Calculated properties

| Compound | Space group | System | lab value | Theory | Remark | Result |
|---|---|---|---|---|---|---|
| monoclinic LaNi2B2 | C2/c | - | - | r2SCAN | - | K_0 153 GPa |
| cubic Cs2Pb2Te3 | I2_13 | (111) surface plane | - | r²SCAN+rVV10 | may be polar | E_surf 0.3 J m-2 |
| tetragonal Ta4Pd | P4/nmm | - | - | r2SCAN | - | net spin moment 0.0 μB/atom |
| Co2FeSi | Fm-3m | (110) surface | - | BEEF-vdW, on RPBE's structures | - | ΔE_ads of H* (DFT, BEEF-vdW) -0.51 eV; ΔE_ads of S* (DFT, BEEF-vdW) -2.17 eV; BEEF-vdW adsorption energy of H relative to that of S 1.66 eV |
| monoclinic Cu16Hg7OsSi8Te24S8 | Cm | (11-2) surface plane | - | r²SCAN+rVV10 | - | E_surf 0.5 J m-2 |
| cubic TiVRe2 | Fm-3m | (210) surface plane | - | r2SCAN | - | E_surf 3.5 J m-2 |
| hexagonal CaAgP | P-62m | - | - | r2SCAN | - | K_0 73 GPa |
| rhombohedral Ca2PI | R-3m | - | - | r2SCAN | - | electronic dielectric permittivity ε_el (r2SCAN meta-GGA) 5.38 |
| skippenite (Bi2TeSe2) | - | - | - | r²SCAN+rVV10 | - | net spin moment 0.0 μB/atom |
| Pb3(BO3)2 | C2/m | - | - | r2SCAN | - | calculated density 7.27 g cm⁻³; E_compound − E_competing phases 23 meV/atom; cohesive energy per atom 5.33 eV/atom |
| monoclinic LaSbO4 | P2_1/c | - | - | r²SCAN+rVV10 | - | calculated band gap 3.0 eV |
| monoclinic Ti16CoSi31 | C2 | - | - | r2SCAN | the magnetic order is undecided | largest local moment 1.74 Bohr magnetons; magnetisation μ_0M 0.03 T; magnitude of the spin polarisation P at the Fermi energy 2 %; energy advantage of parallel spin alignment over the best alternative arrangement 1 meV per magnetic atom |
| cubic Ti4Hg2N | Fd-3m | (100) surface plane | - | r²SCAN+rVV10 | - | E_surf 1.7 J m-2 |
| monoclinic Zn16O15N | Cm | - | - | B3LYP | - | calculated band gap 1.9 eV |
| tetragonal Ca4ZnO5 | I4 | - | - | G₀W₀@r²SCAN | - | calculated direct–fundamental quasiparticle gap difference (G₀W₀, electron–hole interaction neglected) 0.08 eV |
| monoclinic Ba7LuTa16O48 | Cm | - | - | B3LYP | - | calculated band gap 1.9 eV |
| cubic Co2BeSi | Fm-3m | - | - | r2SCAN | - | largest local moment 0.39 Bohr magnetons; magnetisation μ_0M 0.00 T; magnitude of the spin polarisation P at the Fermi energy 0.00 %; energy advantage of parallel spin alignment over the best alternative arrangement -10 meV per magnetic atom |
| orthorhombic Bi2Fe2Al2O9 | Pbam | - | - | HSE06 | - | calculated minimum direct energy gap 3.79 eV |
| cubic YMg16Al12 | I-43m | - | - | r2SCAN | - | modulus of rigidity (G) 24 GPa; elastic modulus 64 GPa |
| tetragonal Mg2ZrO4 | P4_122 | - | - | HSE06 | - | net spin moment 0.0 μB/atom |
| tetragonal Ti8NiCu3 | P4/mmm | - | - | r2SCAN | - | calculated density 5.82 g cm⁻³; E_compound − E_competing phases 0 meV/atom; cohesive energy per atom 4.64 eV/atom; DOS(E_F) 0.54 per eV per atom |
| MoGa15Ge4Sb8Te4 | P1 | (101) surface | - | r²SCAN+rVV10 | - | E_surf 0.8 J m-2 |
| Sc5WRu6 | Cmmm | - | - | r2SCAN | - | net spin moment 0.0 μB/atom |
| rhombohedral Hf5CN4 | R-3m | Ge as a dilute alloying solute | - | r2SCAN | - | germanium heat of solution 2.56 eV; Ge dissolution enthalpy under solute-saturated conditions 3.19 eV; lattice volume change per dissolved germanium atom 15.0 Å3 |
| Mg2Ge3O8 | C2/m | - | - | r2SCAN | - | average volume per atom 10 A^3/atom |
| MgO2 | Pa-3 | - | MgO2 (Pa-3): optical gap = 4.41 eV (nanostructure, UV-Vis absorption) | DD-RSH-CAM | - | calculated band gap 9.3 eV |
| hexagonal CaGa5 | P6/mmm | (10-12) surface plane | - | r²SCAN+rVV10 | - | E_surf 0.6 J m-2 |
| monoclinic Cd3V2O8 | P2_1 | (001) surface plane | - | r2SCAN | - | E_surf 0.8 J m-2 |
| rhombohedral Dy4Zr3SnO14 | R-3m | - | - | r2SCAN | 4f moments left out | net spin moment 0.0 μB/atom |
| trigonal ScPt2In2 | P-3m1 | - | - | r²SCAN, harmonic | - | lowest zone-centre optical mode frequency calculated with r2SCAN (negative if imaginary) 81 cm^-1; frequency of the top phonon branch at Γ at the r2SCAN level, ignoring LO-TO splitting 226 cm^-1; lowest cell-doubling phonon frequency (r2SCAN, negative if imaginary) 47 cm^-1; wavenumber of the largest imaginary mode at the r²SCAN level (written as negative, 0 if absent) 0 cm^-1; maximum phonon frequency (r2SCAN) 259 cm^-1; ⟨ω_ph⟩ (r2SCAN) 128 cm^-1 |
| orthorhombic GeBrF | P2_12_12_1 | - | - | r²SCAN+rVV10 | - | average volume per atom 24 A^3/atom |
| monoclinic Sc4CNS2 | P2/m | - | - | r²SCAN+rVV10 | - | modulus of rigidity (G) 105 GPa; elastic modulus 253 GPa |